When bulk CdO (Fm-3m) is measured, the smallest direct gap is 2.3 eV (approximate). Calculations on the (112̄0) wurtzite CdO surface (3.6 Å thin film) with HSEsol yield a calculated smallest direct gap of 2.597 eV.
Calculations on the (100) Ag₂S₃ surface (Fdd2, No. 43) (12.0 Å thin film) with HSE06 hybrid DFT yield a calculated smallest direct gap of 1.956 eV.
Calculations on the (100) WLiRbO₄ surface (I4̄, No. 82) (8.6 Å thin film) with DFT (PBEsol) yield a calculated smallest direct gap of 4.418 eV.
Calculations on the (100) AuCuRb₂Cl₂Br₄ surface (I4/mmm, No. 139) (11.1 Å thin film) with HSE06 hybrid DFT yield a calculated smallest direct gap of 1.142 eV.
With HSEsol, we obtain for Sn2HfSiO6 (R3) a calculated smallest direct gap of 4.088 eV.
With HSE06 hybrid DFT, we obtain for PbBrI (Pnma) a calculated smallest direct gap of 3.540 eV.
Calculations on a sheet of AsO2 (Pnma) (2 layers) with r2SCAN+D3(BJ) yield a calculated smallest direct gap of 4.085 eV.
Calculations on the (101̄0) SnZnF₆ surface (R3̄, No. 148) (7.6 Å thin film) with WC yield a calculated smallest direct gap of 1.731 eV.
Calculations on the (100) surface of Sr2In2O5 (C2/m) (4.8 Å film) with DFT (PBEsol) yield a calculated smallest direct gap of 1.684 eV.
Calculations on the (110) SrBa₂SeO₆ surface (Fm3̄m, No. 225) (11.8 Å thin film) with DFT (PBEsol) yield a calculated smallest direct gap of 1.930 eV.
Experimentally, bulk V2Ba2O7 (P-1) has a band gap of 3.09 eV (powder, UV-visible absorption edge). With HSE06 hybrid DFT, we obtain for the (110) V₂Ba₂O₇ surface (C2/m, No. 12) (18.5 Å thin film) a calculated smallest direct gap of 5.055 eV.
Calculations on SrKSb (P6₃/mmc, No. 194) with HISS yield a calculated smallest direct gap of 1.351 eV.